ScMn2AlC (P4/mmm) (spins alternating (100) planes) was studied in DFT-PBEsol, where its c-axis length equals 3.833 Å, its D_calc equals 5.112 g/cm³ and its average nearest-neighbour interatomic distance equals 2.120 Å.
Within rigid-ion Morse (force field), anatase-type zirconia (I41/amd) (under biaxial strain of +2% in the (001) plane) is found to have a volume per atom of 14.6 A^3/atom. Experimentally, unstrained ZrO2 (P21/c) has a volume of 11.73 Å³/atom (298 K, diffraction).
MgZnO2 (R-3m) (-2% uniaxial strain along [0001]) was studied in DFT-PBEsol, where its static dielectric constant equals 15.5.
Cs2Al2SO3 (R-3m) was studied in DFT (LDA), where its heat of formation equals -2.44 eV per atom.
GeZnO2 (P4mm) was studied in rev-vdW-DF2, where its heat of formation equals -1.14 eV per atom.
Within GW (G0W0@PBE), lanthanum aluminate (P3m1) is found to have a calculated Eg (direct) of 4.064 eV. Experiment gives LaAlO3 (perovskite, R-3c) a band gap of 5.6 eV.
Within GW (G0W0@PBE), InAl2P3 (I-4m2) (on the lattice of InAl2As3) is found to have a calculated band-gap energy of 2.28 eV.
Within GFN1-xTB (tight binding), GeSi3 (R3m) (under biaxial strain of +0.75% in the (0001) plane) (remark: without LO-TO splitting) is found to have a highest optical phonon frequency at Γ of 431 cm-1. Experimentally, Si0.75Ge0.25 (diamond-type random alloy, Fd-3m) has a highest zone-centre phonon of 502 cm⁻¹ (film, 300 K, Raman scattering).
Within DFT-PBE, FeSi-type ruthenium monosilicide (P213) (under biaxial strain of +0.75% in the (110) plane) is found to have a volume per atom of 13.4 A^3/atom.
LiLaV2O7 (I-4m2) was studied in PBE0, where its calculated band-gap energy equals 2.29 eV.
TiTaSi4 (Amm2) (under biaxial strain of +0.75% in the (001) plane) was studied in MACE-MPA-0 (machine-learned potential), where its elastic strain energy equals 1.943 meV/atom and its average in-plane normal stress (+ tensile, − compressive) equals 2.847 GPa.
NaLiTa2O4 (P-3m1) was studied in PET-MAD-S 1.6 (machine-learned potential), where its G_VRH equals 106.6 GPa, its E_VRH equals 257.0 GPa, its C11 equals 379.2 GPa, its C12 equals 85.42 GPa, its C13 equals 41.07 GPa and its C33 equals 253.2 GPa.
Hg2SSe (P3m1) was studied in Stillinger-Weber (force field) (remark: without LO-TO splitting), where its highest optical phonon frequency at Γ equals 341 cm-1.
Within DFT (LDA), wurtzite zinc selenide is found to have a compression modulus of 69 GPa. In the lab, ZnSe (F-43m) shows a bulk modulus of 64.57 GPa.
Zr2Au2In (P4/mbm) was studied in DFT-PBEsol, where its calculated band-gap energy equals 0.00 eV.
gallium niobate (Cmmm) was studied in DFT-PBE, where its lowest optical-branch frequency at the BZ center (negative for an imaginary mode) equals -55.30 cm-1.
Ni4CuAl5 (P4/m) was studied in SevenNet-0 (machine-learned potential), where its heat of formation equals -0.59 eV per atom.
NaInGeS4 (P63) (at a pressure of 4 GPa) was studied in DFT-PBE, where its volume strain εV equals -13.46 %.
rocksalt barium oxide (Fm-3m) was studied in HSE06@PBE, where its calculated band-gap energy equals 3.51 eV. In the lab, it shows a band gap of 4.2 eV (single crystal).
Within DFT-r2SCAN, V2WC3 (P-62c) is found to have a D_calc of 9.212 g/cm³, an average nearest-neighbour interatomic distance of 2.137 Å, a lattice parameter a of 4.958 Å, a c-axis length of 5.449 Å and an average nearest-neighbor distance at the 6-coordinate C site of 2.142 Å.
SnGe9 (Imm2) (+0.8% uniaxial strain along [001]) was studied in DFT-PBEsol, where its lattice parameter a equals 4.062 Å, its b-axis lattice constant equals 20.33 Å, its c-axis length equals 5.808 Å, its D_calc equals 5.350 g/cm³, its average nearest-neighbour interatomic distance equals 2.474 Å and its shortest Ge–neighbor distance in the first coordination shell equals 2.458 Å.
TiHfCN (P4/mmm) ((001)-plane biaxial strain: +2%, cell clamped out of plane) was studied in DFT-PBE, where its DOS within ~0.2 eV of EF equals 0.325 states/eV per atom, its ⟨vF⟩ equals 6.209 10⁵ m/s, its elastic strain energy equals 15.79 meV/atom and its average in-plane normal stress (+ tensile, − compressive) equals 10.83 GPa.
Within PET-OMAD-S (machine-learned potential), orthorhombic platinum silicide (Pnma) (under biaxial strain of -1% in the (001) plane) is found to have a volume per atom of 14.7 A^3/atom. Experimentally, unstrained PtSi (Pnma) has a volume of 14.95 Å³/atom (diffraction).
Within DFT-PBEsol, InGaAlN3 (P3m1) (remark: without LO-TO splitting) is found to have a highest optical phonon frequency at Γ of 741 cm-1.